Simulation summary

We ran a Pourbaix diagram (r²SCAN, with tabulated energies of ions and oxides) on tetragonal Nb₃Si (pH: 7) and found that its Pourbaix decomposition energy at pH 7 and 0 V is 2.79 eV atom⁻¹, its fraction of non-O, non-H atoms dissolved or released as gas at pH 7 and 0 V is 25 % and its Pilling–Bedworth ratio for the O-containing solids formed at pH 7 and 0 V is 1.9.